Computed values

r2SCAN+rVV10 run on HfRhTe₄ in P2/m, No. 10 finished: minimum Rh–Te interatomic distance = 2.69 Å, minimum Hf–Te interatomic distance = 2.82 Å
r2SCAN run on h-BN in P63/mmc, Be on B's site next to interstitial H finished: pairing energy ((Be_B-Hᵢ)× formed from Be_B′ + Hᵢ•, positive = bound) = 1.84 eV, pairing energy ((Be_B-Hᵢ)′′ formed from Be_B′ + Hᵢ′, positive = bound) = -0.50 eV
r2SCAN run on monoclinic monocalcium gallate, (100) facet, O termination above Ca, from the bulk band edges finished: ionization energy = 6.97 eV
r2SCAN+rVV10 with HSE06 band edges run on AuBaLaSe₂Te in Cmcm, No. 63, vacancy on the gold sublattice finished: acceptor level (0/-) above Ev = 0.03 eV, acceptor level (0/-) below Ec = 1.74 eV
r2SCAN run on RhB (rhodium monoboride) in P6₃/mmc, No. 194, (0001) facet, half a plane of B termination above Rh finished: isotropic part of the surface stress tensor (positive for tension) = 4.4 N/m
r2SCAN+rVV10 run on Br₅KTc in P1̄, No. 2 finished: heat of formation = -0.97 eV per atom
HSE06 run on NbO₆SrV in P3, No. 143, (101̄0) facet, half a plane of SrO₂ termination above V, from the bulk band edges finished: electron affinity (EA) = 3.32 eV
r2SCAN with HSE06 band edges run on Sr2GaNbO6 in I4/m, Nb vacancy finished: E_ZPL (electron capture, initial charge -1) = 2.91 eV, reorganization energy for electron capture by the q = -1 defect = 2.90 eV
r2SCAN run on Ag₃In₂O₁₂P₃ in C2/c, No. 15, neutral vacancy on the silver sublattice, 4e (0, 0.5, 0.25), Ag-rich environment finished: unrelaxed defect formation energy = 0.66 eV
r2SCAN+U run on CrInO₆Sr₃ in R3̄c, No. 167 finished: ΔE_hull = 0.0 meV/atom, theoretical density = 5.76 g cm⁻³
r2SCAN run on Bi₂O₂₁S₆ in P1̄, No. 2, (001) facet, O termination above O and S finished: outward relaxation of surface O atoms relative to the slab center = -0.03 Å
HSE06 run on CuC₆O₄N₈H₄ in P1̄, No. 2 finished: calculated monolayer band gap = 3.54 eV
r2SCAN run on LiO₂Pr in P2₁/c, No. 14, (001) facet, O termination above LiPrO finished: surface energy = 1.30 J/m^2
r2SCAN run on BaSO4 in Pnma finished: V/N = 14.5 A^3/atom [experiment: volume 14.45 Å³/atom (diffraction)]
r2SCAN with HSE06 band edges run on HgMg₂S₃ in Fdd2, No. 43, mercury on the sulfur site, 16b site (0.01, 0.42, 0.88) finished: transition level (0/2-) above Ev = 2.56 eV, transition level (0/2-) below Ec = 0.18 eV
r2SCAN run on Ca₀.₅Ba₀.₅F₂ in Pnma, No. 62, random-alloy phase (remark: The cell didn't keep the structure that is given, since its atoms lie 0.36 Å (rms) from their sites, so its values are those of a distorted form) finished: mixing energy per atom (ΔE_mix) = 39.0 meV/atom, enthalpic interaction parameter = 0.469 eV per shared site, theoretical density = 4.56 g cm⁻³, excess volume relative to Vegard's law = 3.4 %
r2SCAN run on NbO₄Zr in I4₁md, No. 109, (101) facet, O termination above NbO₂, O and Nb finished: work function = 4.31 eV
r2SCAN+rVV10 with HSE06 band edges run on F₂OPt in Pca2₁, No. 29, native platinum interstitial (remark: further charges may be stable) finished: E_ZPL (electron capture, initial charge +3) = 1.96 eV, reorganization energy for electron capture by the q = +3 defect = 0.45 eV, mean energy of the phonons coupled to electron capture by a center of charge +3 = 29 meV, lower bound on the Huang–Rhys factor S for electron capture in charge state +3 = 15.5, classical NMP barrier (e⁻ capture, initial charge state +3) = 1.24 eV, photoluminescence peak energy for radiative recombination of a conduction-band electron with the defect in charge state +3 = 1.50 eV
r2SCAN run on Heusler HoPd₂Sn, (111) facet, half a plane of Ho termination above Pd finished: surface energy = 1.37 J/m^2
r2SCAN with HSE06 band edges run on ordered GaAs₀.₇₅P₀.₂₅ in P4̄3m, No. 215, vacancy on the phosphorus sublattice, growth conditions giving the lowest defect formation energy (remark: further charges may be stable) finished: formation energy E_f of the defect with charge -3 for a Fermi level at the top of the valence band = 6.58 eV
r2SCAN with HSE06 band edges run on SrAl₂O₄ (strontium monoaluminate) in P6₃, No. 173, vacancy on the oxygen sublattice, Wyck. 6c, x/a = 0.09, y/b = 0.37, z/c = 0.51 (remark: further charges may be stable) finished: zero-phonon energy for hole capture at a centre of charge 0 = 3.38 eV, Franck–Condon shift for hole capture at charge 0 = 1.51 eV, avg. phonon energy (h⁺ capture at q = 0) = 66 meV, Huang–Rhys factor (lower bound) for hole capture in the 0 charge state = 23.0, classical barrier for nonradiative hole capture in charge state 0 = 0.58 eV, emission peak energy for radiative hole capture in charge state 0 = 1.88 eV
r2SCAN with HSE06 band edges run on CuInMg₂S₄ in I4̄2m, No. 121, vacancy on the magnesium sublattice (remark: further charges may be stable) finished: unpaired electron count at charge 0 = 2, unpaired electron count at charge -1 = 1, unpaired electron count at charge -2 = 0.00
PBE0 run on alpha-quartz GeO2 in P3121, interstitial H finished: metastable donor level (+/0) above Ev = 5.56 eV
r2SCAN run on orthorhombic perovskite calcium zirconium trioxide, electron self-trapping finished: polaron binding energy = 0.05 eV, energy level below the conduction band minimum = 0.74 eV, energy cost of the lattice distortion = 0.69 eV
r2SCAN run on ordered CuBSe₀.₅S₁.₅ in C2, No. 5, (111̄) facet, S termination above CuB and, on the other side, S termination above B finished: γ_avg = 0.31 J/m^2, unoccupied surface-state position below the conduction band edge = 0.43 eV, average isotropic surface stress (positive = tensile) = 1.4 N/m
r2SCAN run on CuEr₃S₇Sn in P6₃, No. 173, (112̄0) facet, Er termination above Er and 3 S, from the bulk band edges (remark: 4f levels left out) finished: electron affinity (EA) = 2.67 eV
HSE06 run on rhombohedral germanium(II) telluride, (112̄0) facet, GeTe termination above GeTe, from the bulk band edges finished: electron affinity (EA) = 3.90 eV [experiment: GeTe (R3m): electron affinity 4.2 eV (2e+20 carriers per cm³, from Al-Al2O3-GeTe junction, tunnelling)]
r2SCAN run on Ru₂Sm in P6₃/mmc, No. 194, (101̄1) facet, half a plane of Ru termination above SmRu finished: outward relaxation of surface Ru atoms relative to the slab center = -0.33 Å
r2SCAN+rVV10 run on H₅As₃O₁₀ (triarsenic acid) in P1̄, No. 2, (011̄) facet, half a plane of H termination above H and O finished: isotropic part of the surface stress tensor (positive for tension) = 0.4 N/m
r2SCAN run on marcasite iron ditelluride, (100) facet, Te termination above Fe finished: work function = 4.99 eV
r2SCAN run on zincblende beryllium telluride, (110) facet, BeTe termination above BeTe, from the bulk band edges finished: ionization energy = 5.43 eV
HSE06 run on B-ditantalum pentoxide, ruthenium dopant on a tantalum site finished: free-to-bound emission linewidth at room temperature (electron capture in charge state 0) = 0.65 eV